PBE predicts that Pt₃TiSi₃Ge [Pm, monoclinic] (+2% axial strain in the [010] direction) has an a-axis lattice constant of 5.552 Å, a b-axis lattice constant of 3.702 Å, a unit-cell parameter c of 6.257 Å, a ρ of 10.20 g/cm^3, a ⟨dNN⟩ of 2.467 Å and a shortest center-to-vertex distance in the Pt coordination polyhedron of 2.417 Å. PBEsol predicts that Pb5SnS4Se2 [P1] (+0.5% biaxial strain in the (001) plane) has an a-axis lattice constant of 4.222 Å, a b-axis lattice constant of 8.446 Å, a unit-cell parameter c of 9.395 Å, a ρ of 7.535 g/cm^3, a ⟨dNN⟩ of 2.916 Å and a lattice strain Δd/d0 of the (001) planes of -0.078 %. In experiments on ZrO2 (P42/nmc), a = 3.596, c = 5.177 Å (diffraction) and the density is 6.1 g/cm³ (tetragonal). PBE predicts that ZrO₂ (zirconia) [P4₂/nmc, tetragonal] has an a-axis lattice constant of 3.623 Å, a unit-cell parameter c of 5.280 Å, a ρ of 5.905 g/cm^3, a ⟨dNN⟩ of 2.080 Å, a shortest center-to-vertex distance in the O coordination polyhedron of 2.080 Å and a longest center-to-vertex distance in the O coordination polyhedron of 2.080 Å. In experiments on RuGe (P213), a = 4.846 Å (FeSi type, x-ray diffraction). PBEsol gives B20 RuGe [P2₁3, cubic] an a-axis lattice constant of 4.829 Å, a ρ of 10.24 g/cm^3, a ⟨dNN⟩ of 2.449 Å and a smallest separation between any ruthenium atom and another atom of 2.449 Å. PBEsol predicts that MoTiN₂ [P6̄m2, hexagonal] has an a-axis lattice constant of 2.839 Å, a unit-cell parameter c of 5.525 Å, a ρ of 7.399 g/cm^3 and a ⟨dNN⟩ of 2.135 Å. As measured, ZrSiS (P4/nmm) has a = 3.544 Å (tetragonal) and a density of 4.91 g/cm³ (tetragonal, directly measured density). PBE predicts that ZrSiS (zirconium silicon sulfide) [P4/nmm, tetragonal] has an a-axis lattice constant of 3.550 Å, a unit-cell parameter c of 8.170 Å, a ρ of 4.883 g/cm^3, a ⟨dNN⟩ of 2.614 Å, a shortest center-to-vertex distance in the Si coordination polyhedron of 2.510 Å and a longest center-to-vertex distance in the Si coordination polyhedron of 2.819 Å. PBE predicts that AlGaInP₃ [P3m1, trigonal] has an a-axis lattice constant of 3.998 Å, a unit-cell parameter c of 9.810 Å, a ρ of 3.722 g/cm^3, a ⟨dNN⟩ of 2.407 Å, a shortest center-to-vertex distance in the In coordination polyhedron of 2.508 Å and a longest center-to-vertex distance in the In coordination polyhedron of 2.577 Å. r²SCAN gives PbSiGe2 [P-4m2] an a-axis lattice constant of 4.154 Å, a unit-cell parameter c of 6.019 Å, a ρ of 6.084 g/cm^3, a ⟨dNN⟩ of 2.513 Å, a shortest center-to-vertex distance in the Ge coordination polyhedron of 2.457 Å and a longest center-to-vertex distance in the Ge coordination polyhedron of 2.682 Å. rev-vdW-DF2 predicts that Sn2PI [Pmc21] (-2.25% biaxial strain in the (100) plane) has an a-axis lattice constant of 4.160 Å, a b-axis lattice constant of 4.959 Å, a unit-cell parameter c of 11.77 Å, a ρ of 5.406 g/cm^3, a ⟨dNN⟩ of 2.732 Å and a shortest center-to-vertex distance in the Sn coordination polyhedron of 2.530 Å. Measurements on CoGe (C2/m) find a = 11.65, b = 3.807, c = 4.945 Å (on the paper's own axes). Measurements on unstrained CoGe (Ni3Sn4 type, C2/m) find a density of 8.24 g/cm³ (pycnometric). PBEsol gives monoclinic cobalt monogermanide [C2/m, monoclinic] (biaxial ε∥ = -1.6%, (001) plane) an a-axis lattice constant of 11.35 Å, a b-axis lattice constant of 3.653 Å, a unit-cell parameter c of 4.918 Å, a ρ of 8.699 g/cm^3, a ⟨dNN⟩ of 2.346 Å and a shortest center-to-vertex distance in the Ge coordination polyhedron of 2.327 Å. PBEsol gives TaCu₃Se₂S₂ [Cmm2, orthorhombic] (biaxial ε∥ = +2%, (001) plane) an a-axis lattice constant of 7.826 Å, a b-axis lattice constant of 8.093 Å, a unit-cell parameter c of 5.479 Å, a ρ of 5.681 g/cm^3, a ⟨dNN⟩ of 2.349 Å and a shortest center-to-vertex distance in the Se coordination polyhedron of 2.437 Å. r²SCAN predicts that cubic calcium manganite has an a-axis lattice constant of 3.727 Å, a ρ of 4.586 g/cm^3, a ⟨dNN⟩ of 2.018 Å, a shortest center-to-vertex distance in the Mn coordination polyhedron of 1.864 Å and a longest center-to-vertex distance in the Mn coordination polyhedron of 1.864 Å.